Computed values

[rev-vdW-DF2] trigonal Mo1 Se4 Sn1 (space group P3m1, #156), in the unit cell of SnMoS4 (remark: doubtful): density of states within about 0.2 eV of the Fermi level = 0.218 states/eV per atom
[DFT-r2SCAN] fluorite-type LuH2 (space group Fm-3m, #225), +1% equibiaxial strain in (111), other strain components zero: density of states within about 0.2 eV of the Fermi level = 0.184 states/eV per atom, mean Fermi velocity = 7.608 10⁵ m/s, energy relative to the unstrained cell = 1.066 meV/atom, mean in-plane stress, positive in tension = 2.445 GPa
[DFT-PBEsol] monoclinic Ge2 N4 Si1 (space group P21/m, #11), +2.25% shear, axes [001] and [010]: hole mass (harmonic mean over directions) = 1.311 m_e, energy relative to the unstrained cell = 1.328 meV/atom, shear stress = 1.608 GPa
[DFT (LDA)] BaPbTi2O6 (space group Fm-3m): density = 7.384 g/cm³, mean distance to the nearest neighbour = 2.123 Å, lattice constant a = 7.843 Å, mean distance from the Pb site to its 12 nearest neighbours = 2.773 Å
[PET-OMat-S+D3(BJ) (machine-learned potential)] trigonal Hg1 Te1 (space group P3221, #154), +2% equibiaxial strain in (0001) (remark: without LO-TO splitting): highest zone-center phonon frequency = 168 cm⁻¹ [experimental value: Hg1 Te1 (zinc blende, F-43m): highest zone-centre phonon = 116 cm⁻¹ (film, 1.5 K, resonant Raman scattering)]
[DFT-PBEsol] trigonal Ga1 In2 Sb3 (space group P3m1, #156): formation energy = -0.07 eV per atom
[DFT (LDA)] hexagonal Hf1 S4 V1 (space group P-6m2, #187), +1.6% equibiaxial strain in (0001), other strain components zero: density of states within about 0.2 eV of the Fermi level = 0.434 states/eV per atom, spin polarisation near the Fermi level = -51.87 %, largest spin moment on one atom = 0.651 μB
[DFT (LDA)] TiVW2N2 (space group C2221) (remark: doubtful: it includes the strain energy of another functional's geometry): energy relative to the Imm2 order = -3.089 meV/atom